Computed values

## MnFe2Si (Fm-3m), +3% biaxial strain in the (001) plane
DFT (PBEsol) results
density of states N(E) averaged over approximately EF ± 0.2 eV: 0.750 states/eV per atom
mean Fermi speed: 1.532 10⁵ m/s
spin polarization P close to the Fermi level: 87.46 %
highest spin magnetic moment among all atomic sites: 2.307 μB
strain energy Es: 8.943 meV/atom
average in-plane stress (σxx + σyy)/2 (tensile > 0): 7.253 GPa

## K2In2O2TeS (Pmm2)
DFT (PBEsol) results
calculated band-gap energy: 0.0 eV

## Ru2NiAl4 (R-3m)
DFT (PBEsol) results
B0: 164 GPa

## In4Al2SbAs5 (P3m1)
PET-OMat-S+D3(BJ) (machine-learned potential) results
modulus of rigidity (Hill average): 24.11 GPa
Hill-averaged Young's modulus: 63.09 GPa
c11: 85.61 GPa
c12: 40.15 GPa
c13: 34.05 GPa
c33: 107.0 GPa

## UNiC2 (P4/nmm)
DFT (PBEsol) results
density of states N(E) averaged over approximately EF ± 0.2 eV: 1.283 states/eV per atom
spin polarization P close to the Fermi level: 2.31 %
highest spin magnetic moment among all atomic sites: 0.265 μB

## K5HF4 (R-3m)
DFT (r2SCAN) results
hole effective mass (harmonic mean over directions): 4.247 m_e

## ZrNi2Cu (I4/mmm), on the lattice of ZrPd2Cu
DFT (r2SCAN) results
calculated band-gap energy: 0.0 eV

## HgZn3S3Te (R3m)
PET-OMat-S (machine-learned potential) results
B0: 54 GPa

## CsPCl6 (F-43m)
DFT (LDA) results
V/N: 26 Å³/atom

## SrMgAg5 (I-4m2)
DFT (r2SCAN) results
formation enthalpy: -0.2 eV per atom

## MnS2 (R-3m)
TM results
magnetic moment: 1.0 μ_B/atom

## Ga3AlNAs3 (R3m)
DFT (r2SCAN) results
formation enthalpy: -0.3 eV per atom

## Au3Sb (Pm-3m)
PET-OMat-S (machine-learned potential) results
modulus of rigidity (Hill average): 15.87 GPa
Hill-averaged Young's modulus: 45.30 GPa
c11: 132.2 GPa
c12: 88.78 GPa
c44: 12.85 GPa
Poisson's ratio (Hill): 0.427

## Ba2CoLiN (P4/mmm)
DFT (r2SCAN) results
calculated band-gap energy: 0.0 eV

## As2S2Se (Pnnm)
DFT (r2SCAN) results
B0: 26 GPa

## CaPbSn2O6 (Pmm2)
HSE06@PBE results
calculated band-gap energy: 3.1 eV

## orthorhombic NiGe (Pnma)
DFT (r2SCAN) results
V/N: 13 Å³/atom
measured: volume 13.40 Å³/atom (diffraction)

## In2Cu2Hf2Se5S (Pm)
DFT (PBEsol) results
V/N: 23 Å³/atom

## AlBiTe (Pnma)
PET-OMat-S (machine-learned potential) results
remark: doubtful: it relaxed to a cell whose proportions differ from the given one's by over 8%
V/N: 34 Å³/atom

## V2Sn2S3Se5 (P3m1), spins alternating (10-10) planes
r²SCAN+D3(BJ) results
density of states N(E) averaged over approximately EF ± 0.4 eV: 0.421 states/eV per atom
highest spin magnetic moment among all atomic sites: 1.323 μB

## NpAu2Ge2 (I4/mmm)
DFT (LDA) results
remark: not the ground state
density of states N(E) averaged over approximately EF ± 0.2 eV: 2.330 states/eV per atom
spin polarization P close to the Fermi level: 88.45 %
highest spin magnetic moment among all atomic sites: 3.696 μB

## LiSr2CuO4 (P4/mmm)
N12 results
modulus of rigidity (Hill average): 56.71 GPa
Hill-averaged Young's modulus: 143.5 GPa
c11: 247.0 GPa
c12: 47.21 GPa
c13: 38.29 GPa

## In3Al3Se2Te4 (Cm), +1% biaxial strain in the (001) plane, other dimensions held
HSE06+D3 results
average nearest-neighbour interatomic distance: 2.634 angstrom
shortest bond length from Al to its first coordination sphere: 2.507 angstrom
maximum first-shell bond length around aluminum: 2.729 angstrom

## Ti8C2N3 (C2/m)
DFT (r2SCAN) results
V/N: 12 Å³/atom